Calculated properties

Within r2SCAN, Ac3Pt4Si (space group #174) is found to have an occupied Pt d-state mismatch relative to copper of 0.26 eV.
NbGaAl2 (space group #119) was studied in r2SCAN, where its ΔHf equals -0.4 eV atom⁻¹.
Within r2SCAN, TiSi3O8 (space group #154) is found to have a ΔHf of -3.1 eV atom⁻¹.
Within r²SCAN+U, TmCrTeO6 (space group P-31c) is found to have a volume per atom of 12 Å³/atom.
Within HSE06, Be2MnO3 (space group #9) is found to have a calculated bandgap of 4.6 eV.
Sr5Pb2S2I10 (space group #156) was studied in r²SCAN+rVV10, where its calculated bandgap equals 1.5 eV.
Within PBE, DyPdSn (space group #62) is found to have a ΔHf of -0.9 eV atom⁻¹.
V4GaSiSb2 (space group #140) was studied in r2SCAN, where its crystal density equals 6.74 g/cm³, its cohesive energy equals 4.03 eV atom⁻¹ and its density of states at the Fermi energy equals 0.36 per eV per atom.
PtP2H2 (space group Fd-3m) was studied in r²SCAN+rVV10, where its crystal density equals 5.89 g/cm³, its formation energy with respect to competing phases equals 283 meV per atom and its cohesive energy equals 3.77 eV atom⁻¹.
FeVMoO7 (space group #146) was studied in r²SCAN+U, where its largest local moment equals 3.99 μ_B, its magnetic polarization J equals 0.00 T and its energy of the lowest non-ferromagnetic order relative to the ferromagnetic state equals -5 meV per magnetic atom. Experiment gives FeVMoO7 (P-1) an ordered moment of 4 μB (for Fe, at 4 K, by neutron diffraction).
LiPdCuAu (space group #129) (without spin polarization) was studied in r2SCAN, where its ΔHf equals -0.3 eV atom⁻¹.
Within HSE06, RbBrCl3 (space group #139) is found to have a calculated Eg (direct) of 2.42 eV.